Simulation summary

PET-MAD-S 1.6 (machine-learned potential) gives VRh₇ [Fm-3m] (remark: without LO-TO splitting) a maximum zone-center phonon frequency (no LO-TO splitting) of 259 cm^-1.
r²SCAN gives ThCr2Si2-type LaCo₂P₂ (pressurized to 6 GPa) (remark: without LO-TO splitting) a maximum zone-center phonon frequency (no LO-TO splitting) of 395 cm^-1. In the lab, LaCo2P2 (I4/mmm) at ambient pressure shows a highest zone-centre phonon of 347.6 cm⁻¹ (single crystal, Raman).
HSE predicts that ZrIrZnIn [F-43m] (+1% uniaxial strain along [110]) (remark: without LO-TO splitting) has a maximum zone-center phonon frequency (no LO-TO splitting) of 203 cm^-1.
BEEF-vdW gives L12 Fe₃Ge (remark: without LO-TO splitting) a maximum zone-center phonon frequency (no LO-TO splitting) of 276 cm^-1.
GGA-PBEsol predicts that BiCrO₃ [R-3c] (remark: not the ground state; without LO-TO splitting) has a maximum zone-center phonon frequency (no LO-TO splitting) of 648 cm^-1.
MACE-MPA-0+D3(BJ) (machine-learned potential) predicts that CsZnP [P-6m2] (remark: without LO-TO splitting) has a maximum zone-center phonon frequency (no LO-TO splitting) of 284 cm^-1.
GGA-PBEsol predicts that KRbNa2ZrTe4 [P2] (remark: without LO-TO splitting) has a maximum zone-center phonon frequency (no LO-TO splitting) of 242 cm^-1.
GGA-PBEsol predicts that LiHg2BSe4 [I-4] (+1.5% biaxial strain in the (001) plane) (remark: without LO-TO splitting) has a maximum zone-center phonon frequency (no LO-TO splitting) of 562 cm^-1.
r²SCAN predicts that ordered InP₀.₄Sb₀.₆ [I-4m2] (remark: without LO-TO splitting) has a maximum zone-center phonon frequency (no LO-TO splitting) of 292 cm^-1.
PET-OMAD-S (machine-learned potential) predicts that ordered Cs₁.₅Rb₀.₅S [P-4m2] (remark: without LO-TO splitting) has a maximum zone-center phonon frequency (no LO-TO splitting) of 165 cm^-1.
r²SCAN predicts that CuIn₂AsSe₂ [I-4m2] (ε_biax = +3% in the (001) plane, all other strains zero) (remark: without LO-TO splitting) has a maximum zone-center phonon frequency (no LO-TO splitting) of 204 cm^-1.
HSE predicts that LaFe₂C₂ [I4/mmm] (under biaxial strain of +3% in the (001) plane) (remark: without LO-TO splitting) has a maximum zone-center phonon frequency (no LO-TO splitting) of 583 cm^-1.
GGA-PBEsol predicts that Fr2NaTl3Cl6 [Amm2] (remark: without LO-TO splitting) has a maximum zone-center phonon frequency (no LO-TO splitting) of 201 cm^-1.
HISS+SOC predicts that ordered RbLi₂P₀.₅Sb₀.₅ [Pmm2] (lattice fixed to that of Cs₂Li₄PSb) (remark: without LO-TO splitting) has a maximum zone-center phonon frequency (no LO-TO splitting) of 444 cm^-1.
WC gives LiHfRhGe [F-43m] (remark: without LO-TO splitting) a maximum zone-center phonon frequency (no LO-TO splitting) of 411 cm^-1.
r²SCAN gives ordered Ba₂Zn₀.₅Cd₀.₅ [Cmmm] (ε_biax = -4.5% in the (001) plane, all other strains zero) (remark: without LO-TO splitting) a maximum zone-center phonon frequency (no LO-TO splitting) of 111 cm^-1.
r²SCAN predicts that ordered In₀.₂Ga₀.₆Al₀.₂Sb [R3m] (ε_biax = +2% in the (0001) plane, all other strains zero) (remark: without LO-TO splitting) has a maximum zone-center phonon frequency (no LO-TO splitting) of 311 cm^-1.
MACE-MPA-0 (machine-learned potential) predicts that ordered CsAgSe₀.₅Te₀.₅ [P-6m2] (remark: without LO-TO splitting) has a maximum zone-center phonon frequency (no LO-TO splitting) of 149 cm^-1.
optB88-vdW gives CaPtPb₂O₆ [Cmmm] (remark: without LO-TO splitting) a maximum zone-center phonon frequency (no LO-TO splitting) of 578 cm^-1.
PET-OMAD-S (machine-learned potential) predicts that MgScNO [P4/mmm] (pressurized to 7.5 GPa) (remark: without LO-TO splitting) has a maximum zone-center phonon frequency (no LO-TO splitting) of 568 cm^-1.
GGA-PBEsol gives Mo₂PtNi [I4/mmm] (remark: without LO-TO splitting) a maximum zone-center phonon frequency (no LO-TO splitting) of 226 cm^-1.
PET-OMat-S (machine-learned potential) gives HfMgAl₂ [P4/mmm] (remark: without LO-TO splitting) a maximum zone-center phonon frequency (no LO-TO splitting) of 313 cm^-1.
SevenNet-l3i5+D3(BJ) (machine-learned potential) predicts that Cs₃TeO₄F [P-43m] (remark: without LO-TO splitting) has a maximum zone-center phonon frequency (no LO-TO splitting) of 757 cm^-1.
GGA-PBEsol predicts that MgZnPbSnS₄ [P2/m] (under uniaxial strain of +1.2% in the [010] direction) (remark: without LO-TO splitting) has a maximum zone-center phonon frequency (no LO-TO splitting) of 259 cm^-1.